compound; symmetry; case; observed; method; result
Co3In2Sn2 intermetallic; Immm, no. 71; -; -; PBEsol+DMFT at 600 K with a fixed double counting, paramagnetic; "DMFT bandgap Eg in the PM phase 0.0 eV; m*/m_band (DMFT) 1.67; electronic specific heat coefficient γ per formula unit from dynamical mean-field theory 28.4 mJ/(mol K²); DMFT instantaneous local magnetic moment 1.387 Bohr magnetons; long-lived local magnetic moment (DMFT) 0.37 Bohr magnetons"
Ca2(O2)F2; C2/m; -; -; HSE06 hybrid DFT; calculated Eg 5.8 eV
Sr3Ru2O7 (bilayer strontium ruthenate); I4/mmm, no. 139; -; -; r2SCAN meta-GGA; ΔHf -2.2 eV/atom
L10 CoPt; P4/mmm; -; CoPt (phase not stated): band gap 0 eV (metallic, no gap); PBEsol+DMFT at 600 K with a fixed double counting, paramagnetic; "DMFT bandgap Eg in the PM phase 0.0 eV; m*/m_band (DMFT) 2.98; electronic specific heat coefficient γ per formula unit from dynamical mean-field theory 41.6 mJ/(mol K²); maximum root-mean-square z component of the instantaneous local moment in DMFT 1.83 Bohr magnetons; largest persistent on-site moment along one axis in the paramagnetic DMFT solution 1.35 Bohr magnetons"
Co13Pt3 intermetallic; Amm2, no. 38; -; -; r2SCAN meta-GGA; "maximum atomic magnetic moment μ_max 2.01 Bohr magnetons; saturation magnetic polarisation Js 1.56 T; abs(P(EF)) 64 %; energy change from FM to the most stable non-FM ordering 68.8 meV per magnetic atom"
ZrTi2Ge (zirconium titanium germanide); Cmcm, no. 63; -; -; PBEsol+DMFT at 600 K with a fixed double counting, paramagnetic; "DMFT bandgap Eg in the PM phase 0.0 eV; m*/m_band (DMFT) 1.19; electronic specific heat coefficient γ per formula unit from dynamical mean-field theory 9.5 mJ/(mol K²); maximum root-mean-square z component of the instantaneous local moment in DMFT 1.67 Bohr magnetons; largest persistent on-site moment along one axis in the paramagnetic DMFT solution 0.21 Bohr magnetons"
NaTi2O4 (sodium titanium oxide); Pnma, no. 62; -; volume 10.51 Å³/atom (diffraction); r2SCAN meta-GGA; cell volume per atom 10 Å^3/atom
TlYS2 (thallium yttrium sulfide); R-3m, no. 166; -; -; evGW0 from r2SCAN; Eg^dir (evGW₀) 4.06 eV
LiSnS2; R-3m; -; -; r2SCAN+rVV10; ΔHf -0.8 eV/atom
(100) As2Se2S surface; C2/m, no. 12; -; -; r2SCAN+rVV10; ionization energy 5.4 eV
beta-B2O3; Cmc21; -; -; diffusion Monte Carlo on cohesion (with LDA's fixed nodes, against r2SCAN); cohesive energy correction ΔE_coh from diffusion quantum Monte Carlo -0.01 eV/atom
SiSe (silicon monoselenide); Pnma, no. 62; -; -; rev-vdW-DF2; ΔHf -0.1 eV/atom
Fe3Zn; Cmmm; -; -; r2SCAN meta-GGA; "shear elastic modulus 68 GPa; modulus of elasticity 179 GPa"
Sr2Rh5B4; Fmmm; (021) surface; -; r2SCAN meta-GGA; surface energy σ 1.7 J m-2
Ti2TaSi2 (titanium tantalum silicide); P4/mbm, no. 127; -; -; r2SCAN meta-GGA; ΔHf -0.8 eV/atom
NiAsO3; R3, no. 146; start: HSE06; -; G₀W₀@HSE06; "Eg (G0W0/HSE06) 4.01 eV; smallest same-spin direct gap from G0W0 on top of HSE06 4.20 eV; CBM spin splitting ΔE_CBM (G₀W₀/HSE06) 0.00 eV; VBM exchange splitting ΔEex (G₀W₀/HSE06) 0.00 eV"
Ir3Sn7; Im-3m; -; -; DFT (PBEsol); incompressibility 129 GPa
rhombohedral bismuth; R-3m, no. 166; -; density 9.75 g/cm³ (trigonal, 298 K), cohesive energy 208 kJ/mol (enthalpy of atomization); r2SCAN meta-GGA; "calculated density 9.43 g/cc; cohesive energy 2.28 eV/atom; DOS(EF) 0.088 per eV per atom"
rock-salt MnO; Fm-3m; -; bulk modulus 162 GPa (powder, static compression to 60 GPa); r2SCAN+U; incompressibility 161 GPa
Rb2NaTaSe4 (rubidium sodium tantalum selenide); Fddd, no. 70; -; -; r2SCAN+rVV10; calculated Eg 2.3 eV
Ca2Pt12Si7 (calcium platinum silicide); P-3, no. 147; (3-2-11) face; -; r2SCAN meta-GGA; surface energy σ 1.2 J m-2
FeCo5Ge3 (iron cobalt germanide); P63/mcm, no. 193; -; -; r2SCAN meta-GGA; incompressibility 189 GPa
PbNiF6 (lead nickel fluoride); R-3, no. 148; -; -; r2SCAN meta-GGA; "calculated density 5.90 g/cc; signed distance to the hull of all other phases (positive above) -30 meV/atom; cohesive energy 3.76 eV/atom"
HfCo2Si2 (hafnium cobalt silicide); I4/mmm, no. 139; -; -; r2SCAN meta-GGA; total magnetic moment per atom 0.0 μ_B/atom
HgTi3N2 (mercury titanium nitride); P63/mmc, no. 194; (20-23) face; -; r2SCAN meta-GGA; surface energy σ 1.8 J m-2
La4Os6O19 (lanthanum osmium oxide); I23, no. 197; -; -; DFT (PBEsol); ΔHf -2.0 eV/atom
Sc5Te4 (scandium telluride); I4/m, no. 87; without spin polarization; -; r2SCAN meta-GGA; calculated Eg 0.0 eV
ZnC5PO3NH6Cl2; P21/c; -; -; r2SCAN+D4; calculated Eg 3.4 eV
MgB2O4 (magnesium metaborate); I-4, no. 82; -; -; r2SCAN meta-GGA; "shear elastic modulus 101 GPa; modulus of elasticity 255 GPa"
Li2BaSiS4; I-42m; (100) surface; -; r2SCAN meta-GGA; ionization energy 6.3 eV
ZrVMo intermetallic; Imma, no. 74; -; -; PBEsol+DMFT at 600 K with a fixed double counting, paramagnetic; "DMFT bandgap Eg in the PM phase 0.0 eV; m*/m_band (DMFT) 1.17; electronic specific heat coefficient γ per formula unit from dynamical mean-field theory 10.5 mJ/(mol K²); maximum root-mean-square z component of the instantaneous local moment in DMFT 1.90 Bohr magnetons; largest persistent on-site moment along one axis in the paramagnetic DMFT solution 0.29 Bohr magnetons"
Ba3(AsO4)2 (barium orthoarsenate); R-3m, no. 166; -; -; a photovoltaic cell's simulation (drift-diffusion, with HSE06's gap and AMSET on r2SCAN's bands); power conversion efficiency (PCE) under sunlight 0 %